{"formula": "PrTiGe", "sg": "P4/nmm", "xc": "TASK", "DOS within ~0.2 eV of EF [states/eV per atom]": 0.905, "spin polarization P close to the Fermi level [%]": 88.93, "maximum spin magnetic moment on a single atom [μB]": 2.275}
{"formula": "PdPtSi2(010) surface", "sg": "Pmc21", "case": "18.0 Å film", "xc": "GGA-PBEsol", "DOS within ~0.2 eV of EF [states/eV per atom]": 0.427}
{"formula": "A15 Mo3Al", "sg": "Pm-3n", "case": "Co substituting for Mo, 16.7% Co", "xc": "HSE", "DOS within ~0.4 eV of EF [states/eV per atom]": 0.361, "spin polarization P close to the Fermi level [%]": 12.82, "total magnetic moment per cell [μB]": 1.754, "maximum spin magnetic moment on a single atom [μB]": 2.043}
{"formula": "Mg4Pd5Au4", "sg": "C2/m", "xc": "TM", "DOS within ~0.4 eV of EF [states/eV per atom]": 0.358}
{"formula": "Ga2MgCa5", "sg": "Fmmm", "case": "neutral antisite Ga on the Ca sublattice (Ga_Ca) (14-fold site), 32-atom cell, from the pure elements", "xc": "r²SCAN", "formation energy [eV]": 0.12}
{"formula": "AlIn3N3P", "sg": "P3m1", "xc": "CHGNet 0.3.0 (machine-learned potential)", "cell volume per atom [A^3/atom]": 16.6}
{"formula": "Al3TaLaSr3O12", "sg": "Amm2", "case": "neutral Al vacancy (V_Al) (site 2 of 2), 40-atom cell", "xc": "HISS", "DOS within ~0.4 eV of EF [states/eV per atom]": 0.363}
{"formula": "IrHf2(100) surface", "sg": "I4/mmm", "case": "8.1 Å film", "xc": "r²SCAN", "⟨dNN⟩ [angstrom]": 2.706, "distance between the top and bottom atomic planes of the slab [angstrom]": 6.348, "minimum interatomic distance [angstrom]": 2.645}
{"formula": "MnCrVSi", "sg": "F-43m", "xc": "PET-OMat-S (machine-learned potential)", "remark": "without LO-TO splitting", "highest optical phonon frequency at Γ [cm⁻¹]": 353}
{"formula": "RuBe2(10-10) surface", "sg": "P63/mmc", "case": "7.5 Å film", "xc": "HSE03", "remark": "doubtful: it includes the strain energy of another functional's geometry", "surface energy σ [J/m2]": 3.06}
{"formula": "Pb5SnS4Se2", "sg": "P-3m1", "case": "(10-10) surface, 3.6 Å film", "xc": "MS2", "electron affinity (EA) [eV]": 3.77}
{"formula": "Nb2C", "case": "(010) film, about 8 Å thick, with Ti for the outermost Nb", "xc": "rev-vdW-DF2", "calculated bandgap energy [eV]": 0.00}
{"formula": "Ba2AgZn3In4", "sg": "C222", "xc": "r²SCAN", "DOS within ~0.4 eV of EF [states/eV per atom]": 0.501}
{"formula": "Al2Cu2S3Te", "sg": "C2", "case": "Sb-on-Te substitution (Sb_Te), 1 in 4", "xc": "HSE", "calculated width of the largest electronic gap close to EF [eV]": 1.124, "calculated gap between the highest occupied and lowest unoccupied levels [eV]": 0.540, "total magnetic moment per cell [μB]": 1, "maximum spin magnetic moment on a single atom [μB]": 0.372}
{"formula": "beta-CdUO4", "xc": "HSE", "calculated minimum vertical band gap [eV]": 3.990}
{"formula": "FeYb2S4", "sg": "I41/amd", "xc": "BEEF-vdW", "remark": "4f moments left out", "DOS within ~0.4 eV of EF [states/eV per atom]": 0.428, "spin polarization P close to the Fermi level [%]": -97.87, "maximum spin magnetic moment on a single atom [μB]": 3.218}
{"formula": "PtSSe", "sg": "P3m1", "case": "P substituting for S (site 3 of 4), 8.33% P", "xc": "r²SCAN+rVV10", "lattice parameter a [angstrom]": 3.654, "c-axis lattice parameter [angstrom]": 20.28, "average distance from the dopant site to its 3 nearest neighbors [angstrom]": 2.384, "lattice volume change on a per-atom basis [%]": -2.437}
{"formula": "GaLiO2(110) surface", "sg": "I-42d", "case": "9.5 Å film", "xc": "WC", "remark": "doubtful: it includes the strain energy of another functional's geometry", "surface energy σ [J/m2]": 1.45}
{"formula": "RbZn2BO3Cl2", "sg": "R32", "xc": "r²SCANh", "calculated width of the largest electronic gap close to EF [eV]": 5.281, "calculated gap between the highest occupied and lowest unoccupied levels [eV]": 5.281, "measured": "optical gap = 6.25 eV (UV absorption edge)"}
{"formula": "Cr2Ta", "sg": "Fd-3m", "case": "Bi-on-Cr substitution (Bi_Cr), 1 in 16", "xc": "r²SCAN+rVV10", "DOS within ~0.4 eV of EF [states/eV per atom]": 0.853}
{"formula": "Mo6Nb", "sg": "R-3", "xc": "r²SCAN", "cell volume per atom [A^3/atom]": 15.9}
{"formula": "ordered Cd0.2Zn0.8O", "sg": "I-4m2", "case": "Ga-on-Zn substitution (Ga_Zn) (site 1 of 2), 1 in 20", "xc": "SevenNet-0+D3(BJ) (machine-learned potential)", "substitutional energy [eV]": -1.09}
{"formula": "ScLaO3", "sg": "P-6m2", "case": "neutral O vacancy (V_O), 45-atom cell", "xc": "DFT-LDA", "total magnetic moment per cell [μB]": 0.000, "maximum spin magnetic moment on a single atom [μB]": 0.000}
{"formula": "MgLiFrTe2", "sg": "I-4m2", "xc": "HSE", "cell volume per atom [A^3/atom]": 34.8}
{"formula": "wurtzite ZnS", "sg": "P63mc", "case": "Te substituting for S, 25% Te", "xc": "GW (G0W0 from r²SCAN)", "calculated width of the largest electronic gap close to EF [eV]": 1.427, "calculated gap between the highest occupied and lowest unoccupied levels [eV]": 1.427, "measured": "undoped ZnS (2H, P63mc): band gap = 3.91 eV (2 K, gap at Gamma)"}
{"formula": "In3As2P", "sg": "Cmc21", "xc": "DFT-LDA", "remark": "doubtful: it includes the strain energy of another functional's geometry", "formation enthalpy [eV per atom]": -0.21}
{"formula": "RhIn4", "sg": "P4/mmm", "case": "(001) surface, 6.0 Å film", "xc": "HSE", "calculated bandgap energy [eV]": 0.00}
{"formula": "Sc2Te3", "sg": "P21/m", "xc": "revTPSS", "average electron effective mass [mₑ]": 0.59}
{"formula": "ordered In0.875Al0.125Sb", "sg": "P1", "case": "neutral Sb vacancy (V_Sb) (site 4 of 8), 32-atom cell", "xc": "optPBE-vdW", "calculated gap between the highest occupied and lowest unoccupied levels [eV]": 0.000}
{"formula": "RuO2", "sg": "P42/mnm", "xc": "GGA-PBEsol", "C33 [GPa]": 578.8, "C44 [GPa]": 115.5, "ν_VRH": 0.346}
{"formula": "HfSn2SiO6", "sg": "R3", "case": "neutral Sn interstitial (Sn_i), 40-atom cell", "xc": "DD-r²SCANH", "calculated width of the largest electronic gap close to EF [eV]": 1.305, "calculated gap between the highest occupied and lowest unoccupied levels [eV]": 1.271, "maximum spin magnetic moment on a single atom [μB]": 0.231}
{"formula": "Au5Ta(100) surface", "sg": "C2/m", "case": "6.0 Å film", "xc": "r²SCAN", "⟨dNN⟩ [angstrom]": 2.798, "distance between the top and bottom atomic planes of the slab [angstrom]": 3.764, "minimum interatomic distance [angstrom]": 2.784}